Computed values

Q: What does HSE03 give for KNa2TlBr3Cl in Pm?
A: The theoretical energy band gap is 4.24 eV.

Q: What does MACE-MPA-0 (machine-learned potential) give for L12-ordered Fe3Pt (-2.4% biaxial strain in the (110) plane)?
A: The mean atomic volume is 12.8 Å³ per atom.
As measured, unstrained Fe3Pt (Pm-3m) has a volume of 14.49 Å³/atom (diffraction).

Q: What does WC give for wurtzite zinc monoselenide in P63mc (-3% biaxial strain in the (10-10) plane)?
A: The energy relative to the unstrained structure is 13.53 meV atom⁻¹ and the average of the two in-plane principal stresses (tension taken as positive) is -3.211 GPa.

Q: What does DFT-HSE06 give for Pd2Au8InSn in P-1?
A: The formation energy is -0.19 eV/atom.

Task: estimate the DFT-PBEsol result for geikielite (magnesium titanium trioxide) (-4.5% uniaxial strain along [0001], other dimensions held).
Answer: energy relative to the unstrained structure 18.91 meV atom⁻¹ and stress along the uniaxial loading direction (positive for tension) -13.03 GPa

Q: What does EAM (force field) give for TaPt2Ni in I4/mmm (remark: doubtful: it relaxed to a cell whose proportions differ from the given one's by over 8%)?
A: The Hill shear modulus is 49.92 GPa, the modulus of elasticity (Hill average) is 138.9 GPa, the c11 is 256.8 GPa, the c12 is 226.4 GPa, the c13 is 187.3 GPa and the c33 is 227.5 GPa.

Q: What does DFT-PBEsol give for Ni5SiAs in P4/mmm (remark: without LO-TO splitting)?
A: The highest Γ-point phonon frequency is 329 cm⁻¹.

Task: estimate the DFT-PBEsol result for Ir2PdGe3 in P4/mmm.
Answer: electronic density of states near the Fermi level (within about 0.2 eV) 0.741 states/eV per atom, Hill shear modulus 25.70 GPa, modulus of elasticity (Hill average) 73.74 GPa, c11 215.4 GPa, c12 172.2 GPa and c13 177.6 GPa

Task: estimate the r²SCAN+rVV10 result for HfZrPtS6 in P3m1.
Answer: mean atomic volume 21.3 Å³ per atom

Task: estimate the DFT-r2SCAN result for Hf2Zr2CN3 in P3m1.
Answer: formation energy -1.64 eV/atom

Task: estimate the DFT-r2SCAN result for NaLuO2 in P63/mmc (+1% uniaxial strain along [1-100]).
Answer: theoretical minimum direct band gap 4.051 eV

Task: estimate the AM05 result for WTiSi2 in P4mm.
Answer: mean atomic volume 14.1 Å³ per atom

Q: What does PET-OMAD-S (machine-learned potential) give for Mg3ZnO4 in Pmmm (-2.4% biaxial strain in the (001) plane)?
A: The mean atomic volume is 9.1 Å³ per atom.

Q: What does DFT-r2SCAN give for In2Al2PSb3 in Pmm2?
A: The lowest zone-centre optic mode frequency (negative when imaginary) is 44.02 cm⁻¹, the lattice thermal conductivity (κxx + κyy + κzz)/3 at 300 K is 13.47 W/mK and the direction-averaged lattice contribution to the thermal conductivity at 300 K with every element isotopically pure is 13.56 W/mK.

Q: What does DFT-HSE06 give for Mg3Nb2O8 in C2/m (-3% uniaxial strain along [001])?
A: The theoretical minimum direct band gap is 6.187 eV, the energy relative to the unstrained structure is 5.153 meV atom⁻¹ and the stress along the uniaxial loading direction (positive for tension) is -4.599 GPa.

Task: estimate the ωB97X result for zinc silicon nitride (ZnSiN2) in R3m.
Answer: theoretical minimum direct band gap 7.298 eV

Task: estimate the TPSS result for ordered Ta0.5Nb0.5Au in P4/mmm (on the lattice of TaNbPd2).
Answer: electronic density of states near the Fermi level (within about 0.2 eV) 0.746 states/eV per atom

Q: What does MS-PBEl give for K2In2PbSn in P4mm?
A: The mean atomic volume is 35.5 Å³ per atom.

Q: What does DFT-r2SCAN give for Ru2Cu3 in I4/mmm?
A: The electronic density of states near the Fermi level (within about 0.2 eV) is 0.953 states/eV per atom, the directionally averaged bare plasma frequency is 6.456 eV, the in-plane Drude plasma frequency is 7.554 eV, the free-carrier plasma energy in the c direction is 3.304 eV, the direction-averaged ρλ is 6.002 10⁻¹⁶ Ω m² and the basal-plane resistivity scaling figure of merit (ρ0λ) is 4.419 10⁻¹⁶ Ω m².

Q: What does HSE06+D3(BJ) give for CuC2NH2Br in P-1 (-1.2% biaxial strain in the (010) plane)?
A: The mean atomic volume is 13.3 Å³ per atom.
Measurements on unstrained CuC2NH2Br (P-1) find a volume of 13.89 Å³/atom (120 K, diffraction).

Task: estimate the PET-OMat-S (machine-learned potential) result for ordered Hg0.8Cd0.2Se0.4Te0.6 in Imm2 (remark: without LO-TO splitting).
Answer: highest Γ-point phonon frequency 155 cm⁻¹

Task: estimate the PET-OMat-S (machine-learned potential) result for HfNbSi2As2 in P4mm.
Answer: c44 66.88 GPa, Poisson's ratio (Voigt–Reuss–Hill average) 0.249, polycrystalline P-wave velocity 5.534 km s⁻¹, shear sound speed (polycrystalline) 3.198 km s⁻¹ and ΘD (elastic) 409.8 K

Q: What does HSE03 give for ZnTiGa2 in P4/mmm (on the lattice of MgTiGa2)?
A: The lowest zone-centre optic mode frequency (negative when imaginary) is 128.2 cm⁻¹.

Q: What does DFT-PBEsol give for Ag2HfCl6 in R-3?
A: The bulk modulus K is 15 GPa.

Q: What does r²SCAN+D3(BJ) give for InB3N4 in P-4m2?
A: The formation energy is -0.61 eV/atom.

Task: estimate the DFT-PBEsol result for NiAs-type PtSn in P63/mmc (-1.5% biaxial strain in the (0001) plane).
Answer: theoretical energy band gap 0.00 eV
When unstrained PtSn (B8_1, P63/mmc) is measured, the band gap is 0 eV (a metal, no gap).

Q: What does HSEsol give for In2AlN3 in P63mc?
A: The theoretical minimum direct band gap is 1.474 eV.

Task: estimate the PET-MAD-S 1.6 (machine-learned potential) result for BaSrZn2SiAl in P3m1.
Answer: mean atomic volume 26.5 Å³ per atom

Q: What does DFT (LDA) give for Sn2As2STe4 in P-3m1?
A: The lowest zone-centre optic mode frequency (negative when imaginary) is 19.49 cm⁻¹.

Q: What does DFT-HSE06 give for Ga6PNSb4 in C222?
A: The formation energy is -0.10 eV/atom.

Task: estimate the r²SCAN+SOC result for CaVMnP2 in I-4m2 (remark: doubtful).
Answer: net magnetization 0.36 μ_B/atom

Task: estimate the DFT-r2SCAN result for V4Pt in R-3m.
Answer: ρph(300 K) in the ab plane 30.69 μΩ·cm, c-axis resistivity due to electron-phonon scattering at 300 K 26.35 μΩ·cm, EPC constant λ 0.470 and electronic mean free path at T = 300 K 3.828 nm